Calculated properties

| crystal | space group | system | functional | remark | result | measured |
|---|---|---|---|---|---|---|
| Al₂GaN₄Sc | Pm | V(N)⁰ center (next to 1 Al, 2 Ga and 1 Sc), 32-atom cell | r²SCAN | - | mean outward shift of the defect site's first shell of neighbours -0.066 Å; largest shift of a host atom 0.148 Å | - |
| Ti3Zn3N | Fd-3m | C substituting for N, 1 in 4 | r²SCAN | doubtful: it includes the strain energy of another functional's geometry | substitution energy 1.98 eV | - |
| trigonal BaSi₂ | P-3m1 | - | PBEsol | - | lattice constant a 4.048 Å; lattice constant c 5.207 Å; density 4.348 g/cm³; mean distance to the nearest neighbour 2.702 Å; shortest distance between two atoms 2.412 Å | a = 4.065, c = 5.347 Å (polycrystal, powder XRD), density 4.26 g/cm³ (high-pressure form, EuGe2 type) |
| As₄Sr₃ | Fdd2 | (010)-oriented surface, 8.9 Å film | PBE+D3(BJ) | - | electron affinity 2.59 eV | - |
| NiPt₂ | P-3m1 | (0001)-oriented surface, 19.4 Å film | PBEsol | - | work function 5.53 eV | - |
| C₆Si₅Sn | Pm | - | PET-MAD-S 1.6 (machine-learned potential) | - | shear modulus (Hill average) 157.6 GPa; Young's modulus (Hill average) 373.1 GPa; highest zone-centre vibration of the computed cell 891.1 cm⁻¹ | - |
| Se₂V | P-3m1 | Cl(Se) center, under +1.5% of biaxial strain in the (0001) plane, 1 in 16 | LDA | doubtful: it includes the strain energy of another functional's geometry | substitution energy -1.15 eV | - |
| InLaPd₂ | P6₃/mmc | - | PBEsol | - | lattice constant a 4.626 Å; lattice constant c 9.210 Å; density 9.077 g/cm³; mean distance to the nearest neighbour 2.834 Å; shortest distance between two atoms 2.768 Å | a = 4.644, c = 9.354 Å (293 K, diffraction) |
| B2 NiMn | Pm-3m | (110) surface, 16.3 Å film | WC | doubtful: it includes the strain energy of another functional's geometry | surface energy 2.24 J/m2 | - |
| NbS₆SnV | Cm | sheet, 2 layers | HSE06 | - | largest spin moment on one atom 1.465 μB | - |
| C₂HfN₃Nb₂Ti₂ | Imm2 | - | r2SCAN+rVV10 | doubtful: it includes the strain energy of another functional's geometry | energy of mixing from Ti3Nb2C2N3 and Hf3Nb2C2N3 in the Imm2 structure 20.13 meV/atom | - |
| AuCd₃ | Pm-3m | (111)-oriented surface, 9.8 Å film | PBE | doubtful: it includes the strain energy of another functional's geometry | surface energy 0.26 J/m2 | - |
| β-MgCl2 | P-3m1 | sheet, 2 layers | PBE+D3 | - | cleavage energy 0.23 J/m2 | - |
| InNiPdSb | - | (100) film, about 7 Å thick (on the ordered crystal's own axes), with Au for the outermost In | r²SCAN | - | work function 4.61 eV | - |
| ordered Hf₀.₅Ti₀.₅Ge | Amm2 | (010)-oriented surface, 7.6 Å film | PBEsol | - | density of states within about 0.2 eV of the Fermi level 0.769 states/eV per atom | - |
| C₂HfTa | R-3m | - | PBEsol | - | density of states within about 0.4 eV of the Fermi level 0.264 states/eV per atom | - |
| ordered NiGe₀.₅Si₀.₅ | Pmn2₁ | - | PBEsol | - | lattice constant a 3.363 Å; lattice constant b 5.257 Å; lattice constant c 5.641 Å; density 7.263 g/cm³; mean distance to the nearest neighbour 2.295 Å; shortest distance between two atoms 2.256 Å | - |
| HgS₆Te₂Zn₇ | P3m1 | - | HSEsol | - | calculated widest gap near the Fermi level 0.908 eV; calculated gap between filled and empty levels 0.908 eV | - |
| NbSSe | P-3m1 | Cl substituting for Se, 1 in 8 | PBE+D3(BJ) | - | lattice constant a 3.350 Å; lattice constant c 12.27 Å; mean distance from the doped site to its 3 nearest neighbours 2.565 Å; change in volume per atom -0.079 % | - |
| ordered Hf₀.₅Ti₀.₅N | P-6m2 | - | PBEsol | - | volume 10.4 Å³/atom | - |
| zinc-blende HgSe | - | (110)-oriented surface, 10.9 Å film | HSE06 | - | calculated smallest direct gap 1.014 eV | bulk HgSe (F-43m): band gap 0.0 eV (zero-gap material) |
| GeN₄SiZn₂ | Pc | - | PBE | - | mean electronic relative permittivity 5.591 | - |
| ReSTe | I-4m2 | V(Te)⁰ center, 24-atom cell, from the pure elements | PET-OMat-S (machine-learned potential) | - | formation energy 2.63 eV | - |
| Cu₃InO₂ | R-3m | V(Cu)⁰ center, 24-atom cell, from the pure elements | r²SCAN | - | formation energy 0.27 eV | - |